Simulation summary

| compound | space group | system | lab value | theory | remark | result |
|---|---|---|---|---|---|---|
| silica | Pna21, No. 33 | - | SiO2 (quartz, P3121): band gap 9.0 eV (approximate) | DFT-r2SCAN | - | calculated band gap 6.35 eV |
| Ge2SeS | Pmc21 | sheet, 3 layers | - | rev-vdW-DF2 | doubtful | electron affinity 3.69 eV |
| HfZrSi2O8 | I-4m2, No. 119 | - | - | MACE-MPA-0 (machine-learned potential) | - | energy of mixing from ZrSiO4 and HfSiO4 in the I41/amd structure 0.475 meV/atom |
| NaLiAg2Cl4 | Pmm2, No. 25 | Pb(Li), site fraction 1/4 | - | DFT-PBE | doubtful: it includes the strain energy of another functional's geometry | substitution energy 2.99 eV |
| WTiIr2O8 | Immm, No. 71 | V(Ir)^0, 24-atom supercell | - | DFT-r2SCAN | - | density of states within about 0.4 eV of the Fermi level 0.346 states/eV per atom |
| ordered Cd0.5Zn0.5Te | P-4m2, No. 115 | Zn(Te)^0, 32-atom simulation cell, with respect to the elemental phases | - | DFT-PBE | doubtful: it includes the strain energy of another functional's geometry | defect formation energy 2.74 eV |
| CoNiIn2 | P4/mmm, No. 123 | - | - | DFT-PBEsol | - | density of states within about 0.4 eV of the Fermi level 0.604 states/eV per atom; spin polarisation near the Fermi level -8.21 %; largest spin moment on one atom 0.578 μB |
| Mg2Zn5O7 | R3m | neutral Li interstitial, 42-atom cell, from the pure elements | - | DFT-PBEsol | doubtful: it includes the strain energy of another functional's geometry | defect formation energy -0.29 eV |
| γ-GaSe | R3m | sheet, 3 layers | GaSe (phase not stated): ionisation energy 5.4 eV | rev-vdW-DF2 | doubtful | ionization energy 5.50 eV |
| alpha-SnSe | Pnma | sheet, 1 layer | SnSe (orthorhombic (GeS-type, Pnma)): ionisation energy 4.92 eV ((100) face, XPS secondary cut-off) | DFT (LDA) | - | ionization energy 4.65 eV |
| Y4HfTi2SnO14 | C2/m, No. 12 | - | - | DFT-PBE | - | calculated band gap 2.98 eV |
| orthorhombic manganese phosphide (001) surface | Pnma, No. 62 | slab thickness = 5.9 Å | - | DFT (LDA) | - | net moment 1.11 μB/atom |
| alpha-aluminum (110) surface | - | slab thickness = 8.5 Å | - | PBE+D3(BJ) | doubtful | density of states within about 0.2 eV of the Fermi level 0.511 states/eV per atom |
| HgInAlO4 | R3m, No. 160 | - | - | MACE-MPA-0 (machine-learned potential) | - | energy of formation -1.77 eV/atom |
| Ge3Sn2SiN8 | Pm, No. 6 | - | - | DFT (LDA) | - | calculated band gap 1.42 eV |
| CsNC | Amm2 | neutral N vacancy, 36-atom cell, from the pure elements | - | DFT-r2SCAN | doubtful: it includes the strain energy of another functional's geometry | defect formation energy 5.15 eV |
| rock-salt sodium bromide | Fm-3m, No. 225 | Pb(Na), site fraction 1/16 | - | DFT-PBEsol | - | substitution energy 3.79 eV |
| MgZn5O6 | R3, No. 146 | - | - | DFT-HSE06 | - | calculated widest gap near the Fermi level 2.811 eV; calculated gap between filled and empty levels 2.811 eV |
| CdZn2S3 (100) surface | I-4m2, No. 119 | slab thickness = 3.9 Å | - | CHGNet 0.3.0 (machine-learned potential) | - | surface energy 0.26 J/m2 |
| Cs2Os4O11N | C2, No. 5 | intermediate defect pair | - | DFT-r2SCAN | - | lattice constant a 10.14 Å; lattice constant b 10.16 Å; lattice constant c 10.15 Å; shortest distance between the two N atoms 3.311 Å |
| Ga5AlN5P | R3, No. 146 | Sn(Ga) (site 2 of 3), site fraction 1/10 | - | DFT-PBEsol | - | lattice constant a 5.718 Å; lattice constant c 16.27 Å; mean distance from the doped site to its 4 nearest neighbours 2.225 Å; change in volume per atom 3.190 % |
| BaNbS3 | P63/mmc, No. 194 | Zr(Nb), site fraction 1/6 | - | DFT-PBEsol | - | substitution energy -1.63 eV |
| SnHfS3 (010) surface | Pnma, No. 62 | slab thickness = 7.4 Å | - | DFT-PBEsol | - | surface energy 0.59 J/m2 |
| WC-type TaC | P-6m2 | (11-20) surface, 7.6 Å film | TaC (phase not stated): mean surface energy 1.29 J/m² (1373 K) | r2SCAN+SOC | doubtful: it includes the strain energy of another functional's geometry | surface energy 2.69 J/m2 |
| NaLi2Sc3N3Cl3 | Cm | - | - | DFT-PBEsol | - | shortest distance between two atoms 2.068 Å |
| Pb3SSeTe | P3m1, No. 156 | Sb(Te), site fraction 1/4 | - | rev-vdW-DF2 | doubtful | substitution energy 1.46 eV |
| sodium orthovanadate | I-42m, No. 121 | Ti(V), site fraction 1/4 | - | DFT-PBEsol | - | substitution energy 1.64 eV |
| MoRu3 | Fm-3m, No. 225 | - | - | MACE-MPA-0 (machine-learned potential) | doubtful: the cell and its end members may not have kept one structure | energy of mixing from Mo and Ru in the Im-3m structure -41.70 meV/atom |
| β-silicon nitride | - | S(N) (site 2 of 2), site fraction 1/16 | - | DFT-PBEsol | - | lattice constant a 7.748 Å; lattice constant c 2.949 Å; mean distance from the doped site to its 3 nearest neighbours 2.151 Å; change in volume per atom 4.562 % |
| titanium monosulfide | P-6m2, No. 187 | - | TiS (R-3m): volume 14.86 Å³/atom (diffraction) | DFT-PBE | - | volume 14.9 Å³/atom |
| LuTiN2 | P4/mmm | (110) surface, 8.9 Å film | - | MACE-MPA-0 (machine-learned potential) | - | surface energy 1.05 J/m2 |
| MoSTe | P3m1, No. 156 | 2D slab, 1L | - | PBE+D3(BJ) | doubtful | ionization energy 5.94 eV |